Ta2Se3 in P21/m by DFT (PBEsol) -> calculated bandgap 0.00 eV
Ag2Ga2SeS3 in No. 1, P1 site ordering, fraction of unlike pairs = 58% by DFT (PBEsol) -> configurational energy (C2 ordering taken as zero) 72.01 meV per atom
beta-manganese(IV) oxide by DFT (PBEsol) -> cell volume per atom 9.0 Å³ per atom; vs measured: volume = 9.21 Å³/atom (diffraction)
TiNbCN in No. 123 by DFT (r2SCAN) -> minimum optical phonon frequency ω_min at the Γ point (imaginary modes negative) 231.1 cm⁻¹